Calculations on a (110) surface slab of Pt1 Rh8 (≈11-Å-thick layer, film plane {100} in the underlying cubic frame) with EV93 yield a vacuum work function of 4.46 eV.
With PBEsol, we obtain for Cu2 Nb1 (10-10) in P63/mmc (slab thickness = 12.5 Å) a vacuum work function of 4.27 eV.
Calculations on the (11-20) surface of Y2C electride in R-3m (5.3 Å film) with HSE06 yield a vacuum work function of 2.97 eV. When Y2C (R-3m) is measured, the work function is 2.9 eV (polycrystal, photoelectron spectroscopy).
Calculations on Ag3 Pt2 (1 0 1) in I4/mmm (slab thickness = 8.3 Å) with HSE06 yield a vacuum work function of 4.63 eV.
With PBEsol, we obtain for Co1 Hf1 Si3 (1 0 0) in Cmmm (slab thickness = 3.8 Å) a vacuum work function of 4.74 eV.
Calculations on the (10-10) surface of SrMg2Ag2Sn2 in R-3m (6.8 Å film) with PBEsol yield a vacuum work function of 3.90 eV.
Calculations on Ba1 Pt1 Si1 Sr1 (11-20) in R3m (slab thickness = 8.5 Å) with PBEsol yield a vacuum work function of 2.63 eV.
With PBEsol, we obtain for Ag2 Al1 Au5 (1 0 0) in Pbam (slab thickness = 14.0 Å) a vacuum work function of 4.71 eV.
Calculations on Au1 V6 (10-10) in R-3 (slab thickness = 16.1 Å) with r2SCAN yield a vacuum work function of 4.30 eV.
With r2SCAN, we obtain for the (001) surface of V3Mo in Cmcm (6.4 Å film) a vacuum work function of 4.85 eV.
With HSE12s, we obtain for Ag1 Co1 Zr4 (1 1 0) in P4/mmm (slab thickness = 9.0 Å) (remark: doubtful) a vacuum work function of 3.78 eV.
With PBEsol, we obtain for a (101) surface slab of Al3 Nb5 (~11 Å thick) a vacuum work function of 4.30 eV.
Calculations on Au3 Bi3 Sn1 (10-11) in R-3 (slab thickness = 13.6 Å) with HSE12s yield a vacuum work function of 4.10 eV.
With BLYP, we obtain for the (110) surface of Nb4VRu in P4/mmm (11.2 Å film) a vacuum work function of 3.98 eV.
Calculations on Ba1 In3 Sr2 (1 0 1) in P4/mmm (slab thickness = 7.7 Å) with optB88-vdW yield a vacuum work function of 3.09 eV.
Calculations on In2 S1 Sc2 (11-20) in R-3m (slab thickness = 3.5 Å) with PBEsol yield a vacuum work function of 3.81 eV.
Calculations on Mo2 Ni1 Ru3 (11-20) in P-6m2 (slab thickness = 6.8 Å) with r2SCAN (remark: doubtful) yield a vacuum work function of 4.15 eV.
Calculations on the (100) surface of NbZnGa in P4/nmm (9.2 Å film) with v2-sregTM yield a vacuum work function of 4.45 eV.
Calculations on Fe1 Ga1 V1 (1 1 0) in I4mm (slab thickness = 6.0 Å) with r2SCAN yield a vacuum work function of 4.74 eV.
With HSE06, we obtain for the (100) surface of La3Ni2Ge2 in Immm (8.5 Å film) a vacuum work function of 3.06 eV.
Calculations on As2 Cr1 Mo1 (0 1 0) in Pmc21 (slab thickness = 12.5 Å) with HSEsol yield a vacuum work function of 3.23 eV.
With PBEsol, we obtain for the (110) surface of PdCu2Al in F-43m (8.3 Å film) a vacuum work function of 4.85 eV.
With HSE06, we obtain for Ni1 Zn4 Zr5 (1 0 1) in P4/mmm (slab thickness = 9.6 Å) a vacuum work function of 3.86 eV.
Calculations on Ag4 Hf1 Sc1 (1 1 0) in P4/mmm (slab thickness = 9.9 Å) with HSE06 yield a vacuum work function of 4.33 eV.